Task: estimate the WC result for PdPtRu₆ [Fm3̄m, #225].
Answer: mean density of states in a window of roughly ±0.2 eV centred on EF 1.065 states/eV per atom

Task: estimate the r2SCAN+rVV10 result for C3H20N4S10 [Fmm2].
Answer: cell volume per atom 13 A^3/atom

Task: estimate the WC result for rock-salt GaN.
Answer: cell volume per atom 9 A^3/atom
In experiments on GaN (P63mc), the volume is 11.52 Å³/atom (diffraction).

Task: estimate the PBEsol+DMFT result for GaTi₃C [Pm3̄m, #221].
Answer: maximum long-time d-shell magnetic moment in the paramagnetic phase 0.127 Bohr magnetons, largest equal-time local magnetic moment of any d shell 1.598 Bohr magnetons and quasiparticle mass renormalization 1.204

Task: estimate the TM result for MnGe₂SeTe₂ [Immm, #71] (remark: not the ground state).
Answer: net magnetization 0.8 μB per atom

Q: What does r2SCAN+D3(BJ) give for C6H10N2O4 [Ibam] (at 8 GPa)?
A: The me* is 2.20 m₀.

Task: estimate the r²SCAN result for Lu₂C [P3̄m1, #164] (lattice fixed to that of Sc₂C).
Answer: average nearest-neighbor distance ⟨dNN⟩ 2.328 Å and average distance from the Lu site to its 3 nearest neighbors 2.328 Å

Q: What does r²SCAN give for RuRe₃ [Imm2, #44] (-3.6% axial strain in the [001] direction)?
A: The longest Re–X distance (X = first-shell neighbor) is 2.780 Å and the average Poisson strain is 1.058 %.

Q: What does DFT-LDA give for BiOsCa₂O₆ [R3̄, #148] (ε_biax = -2% in the (0001) plane)?
A: The calculated energy gap is 0.0 eV.

Q: What does HSE give for SnNa₂MgS₄ [I4̄, #82] (remark: doubtful: it relaxed to a cell whose proportions differ from the given one's by over 8%)?
A: The bulk modulus B0 is 30 GPa.

Task: estimate the SG4 result for Hf2Ta2S5Se3 [P3m1] (at 3 GPa).
Answer: mean density of states in a window of roughly ±0.4 eV centred on EF 0.346 states/eV per atom

Q: What does MS-B86bl give for Ni₄Co₃Fe [Immm, #71]?
A: The mean density of states in a window of roughly ±0.2 eV centred on EF is 0.729 states/eV per atom, the spin polarisation in the vicinity of the Fermi level is -61.54 % and the largest local magnetic moment (spin contribution) is 2.842 Bohr magnetons.